Simulation summary

We ran r2SCAN on Ca2OTe (space group P4/nmm) (remark: without LO-TO splitting) and found that its highest zone-center phonon frequency is 421 cm⁻¹.
We ran PBEsol on SnSi5C6 (space group P3m1) (-2.4% biaxial strain in the (0001) plane) (remark: without LO-TO splitting) and found that its highest zone-center phonon frequency is 948 cm⁻¹.
We ran r2SCAN on diamond-cubic Ge (space group Fd-3m) (at 2 GPa) (remark: without LO-TO splitting) and found that its highest zone-center phonon frequency is 304 cm⁻¹. In the lab, Ge (diamond cubic, Fd-3m) at ambient pressure shows a highest zone-centre phonon of 300.5 cm⁻¹ (300 K, micro-Raman spectroscopy).
We ran rVV10 on Nb2ZnCl6 (space group C2/m) (on the lattice of Nb2CdCl6) (remark: without LO-TO splitting) and found that its highest zone-center phonon frequency is 329 cm⁻¹.
We ran Stillinger-Weber (force field) on CdHgSeTe (space group R3m) (remark: without LO-TO splitting) and found that its highest zone-center phonon frequency is 239 cm⁻¹.
We ran r2SCAN on LaSb2Se2Y3 (space group Pm) (-1% biaxial strain in the (100) plane) (remark: without LO-TO splitting) and found that its highest zone-center phonon frequency is 188 cm⁻¹.
When In4Pd3Pt (space group Pm) is calculated with PBEsol (remark: without LO-TO splitting), the highest zone-center phonon frequency is 191 cm⁻¹.
We ran r2SCAN+D4 on O3Sr (space group Aea2) (at 15 GPa) (remark: without LO-TO splitting) and found that its highest zone-center phonon frequency is 963 cm⁻¹.
When Cd2O4Pb (space group C2/m) is calculated with MACE-MPA-0+D3(BJ) (machine-learned potential) (remark: without LO-TO splitting), the highest zone-center phonon frequency is 560 cm⁻¹.
We ran r2SCAN+D3(BJ) on 4Hb-TaS2 (space group P63/mmc) (-0.75% biaxial strain in the (11-20) plane) (remark: without LO-TO splitting) and found that its highest zone-center phonon frequency is 402 cm⁻¹. Experiment gives unstrained TaS2 (2H, P63/mmc) a highest zone-centre phonon of 404 cm⁻¹ (single crystal, 300 K, Raman spectroscopy).
When AgIn2Sc (space group Fm-3m) is calculated with SevenNet-l3i5 (machine-learned potential) (remark: without LO-TO splitting), the highest zone-center phonon frequency is 135 cm⁻¹.
We ran PBEsol on HfLi2Se5Sr2 (space group C2/m) (-1.5% biaxial strain in the (001) plane) (remark: without LO-TO splitting) and found that its highest zone-center phonon frequency is 435 cm⁻¹.